First-principles data

Experimentally, Cs2Cd3Te4 (Ibam) has a band gap of 2.45 eV (direct). With HSE06, corrected for spin-orbit coupling, we obtain for Cs2Cd3Te4 (space group Ibam) a calculated VBM–CBM gap of 2.18 eV.
With CAM-B3LYP, we obtain for EuBiW2O9 (space group Pnma) (on the r2SCAN structure) a calculated VBM–CBM gap of 6.17 eV.
Measurements on PbTe (Fm-3m) find a band gap of 0.32 eV (rock salt, 300 K, earlier experiment). With G0W0@r2SCAN, we obtain for rock-salt PbTe (space group Fm-3m) (on the r2SCAN+rVV10 structure) a calculated VBM–CBM gap of 1.24 eV.
Experiment gives DyNiSb (F-43m) a band gap of 0.13 eV (quoted experiment). With r2SCAN0, we obtain for half-Heusler DyNiSb (remark: 4f levels left out) a calculated VBM–CBM gap of 1.12 eV.
As measured, Sm2O3 (B-form, C2/m) has an optical gap of 5.04 eV (film, 298 K, UV absorption edge). Calculations on Sm2O3 (space group C2/m) with MS2 (remark: 4f levels left out) yield a calculated VBM–CBM gap of 4.00 eV.
When MgO (Fm-3m) is measured, the band gap is 7.8 eV (rock-salt, approximate). Calculations on B1 MgO (on the r2SCAN structure) with QSGW with the vertex yield a calculated VBM–CBM gap of 8.73 eV.
Calculations on RbH2PO4 (space group I-42d) with BEEF-vdW yield a calculated VBM–CBM gap of 5.34 eV.
With HSEsol, we obtain for Ag6Mo10O33 (space group P-1) (remark: it relaxed far from the starting structure) a calculated VBM–CBM gap of 3.27 eV.
Calculations on monoclinic ZnWO4 (on the r2SCAN structure) with PBEsol with ACBN0's U's yield a calculated VBM–CBM gap of 3.54 eV.
Calculations on t-Na3SbS4 with PBE0 yield a calculated VBM–CBM gap of 3.88 eV.
In experiments on ZrNiSn (F-43m), the band gap is 0.66 eV (half-Heusler, single crystal, ARPES). Calculations on ZrNiSn half-Heusler (on the r2SCAN structure) with DD-r2SCANH with spin-orbit coupling yield a calculated VBM–CBM gap of 0.75 eV.
With G0W0@r2SCAN, we obtain for antifluorite K2Se (on the r2SCAN+rVV10 structure) a calculated VBM–CBM gap of 4.12 eV.
In the lab, BiO(IO3) (Pca21) shows an optical gap of 3.17 eV (powder, indirect, hydrothermal 72 h, 52 nm crystallites, diffuse reflectance Tauc plot). With revPBE+D3, we obtain for BiO(IO3) (space group Pca21) a calculated VBM–CBM gap of 2.32 eV.
Measurements on NaCl (Fm-3m) find a band gap of 8.5 eV (NaCl structure, approximate value). Calculations on rock salt NaCl with DFT-HSE06 yield a calculated VBM–CBM gap of 6.44 eV.
Experiment gives Ca12Al14O33 (I-43d) a band gap of 6.5 eV (undoped insulator, to cage conduction band). Calculations on Ca12Al14O33 (space group I-4) (on the r2SCAN structure) with LC-ωPBE yield a calculated VBM–CBM gap of 8.43 eV.
Calculations on Ba3Ho2P4S16 (space group Pbcn) (on the r2SCAN structure) with an optimally tuned hybrid (remark: 4f levels left out) yield a calculated VBM–CBM gap of 4.25 eV.
With G0W0@r2SCAN, we obtain for BaHgS2 (space group Pmc21) (on the r2SCAN+rVV10 structure) a calculated VBM–CBM gap of 2.31 eV.
With revPBE, we obtain for BaCuB2O5 (space group C2) a calculated VBM–CBM gap of 0.85 eV.
Experimentally, Cs3Sb2Br9 (P-3m1) has an optical gap of 2.3 eV (powder). With CAM-B3LYP, we obtain for Cs3Sb2Br9 (space group P-3m1) (on the r2SCAN+rVV10 structure) a calculated VBM–CBM gap of 4.78 eV.
Calculations on BiVO2(SeO3)2 (space group P21/c) with PBE+D3 yield a calculated VBM–CBM gap of 2.33 eV.
In the lab, MnPSe3 (R-3) shows an optical gap of 2.5 eV. With B3LYP, we obtain for MnPSe3 (space group R-3) (on the r2SCAN+rVV10 structure) a calculated VBM–CBM gap of 2.73 eV.
Calculations on Li2SO4·H2O (space group P21) (on the r2SCAN structure) with PBE0 yield a calculated VBM–CBM gap of 8.47 eV.
In experiments on LiNbO3 (R3c), the optical gap is 3.91 eV (UV absorption edge at an absorption coefficient of 20 cm-1). With B3LYP, we obtain for ferroelectric LiNbO3 a calculated VBM–CBM gap of 5.35 eV.
In the lab, TlAsS2 (P21/c) shows a band gap of 2.25 eV (lorandite, single crystal, polarized optical spectroscopy). With SCAN, we obtain for TlAsS2 (space group P21/c) a calculated VBM–CBM gap of 1.87 eV.